Simulation summary

We ran r2SCAN+rVV10 on nitrogen trifluoride (P2_13) and found that its volume is 13.9 Å³ per atom.
We ran r2SCAN+rVV10 on GeAs2Se4 (R-3m) and found that its formation energy is -0.12 eV per atom.
We ran DFT (r2SCAN) on Cu2Ti3O (P4_132) and found that its volume is 12.6 Å³ per atom.
We ran r2SCAN+rVV10 on PdBi2GeSb2O12 (P312) and found that its volume is 12.8 Å³ per atom.
When Ga3Mg (Pm-3m) is calculated with DFT (r2SCAN), the formation energy is -0.04 eV per atom.
We ran DFT (r2SCAN) on the (01-17) surface of MgAl4Ti5N10 (P3m1) and found that its surface energy is 2.55 J/m².
We ran DFT (r2SCAN) on Tc5Mo2Ge2 (Cmcm) and found that its net magnetic moment is 0.00 μB per atom.
We ran DFT-PBEsol on BaAl2Ge2 (I4/mmm) and found that its formation energy is -0.44 eV per atom.
When Cu2YSi2 (I4/mmm) is calculated with DFT-PBEsol, the shear modulus is 80 GPa and the Young's modulus is 198 GPa.
When VCdO3 (P-1) is calculated with r2SCAN+U, the net magnetic moment is 0.20 μB per atom. In the lab, VCdO3 (Pnma) shows a net moment of 0.2 μB/atom (roughly, at 2 K, by SQUID magnetometry, on a polycrystal).
When Bi4Ag3La3 (I-43d) is calculated with hybrid DFT (HSE06), the theoretical least direct gap is 0.93 eV.
We ran r2SCAN+U on the α-tin tungstate(121) surface and found that its surface energy is 0.41 J/m².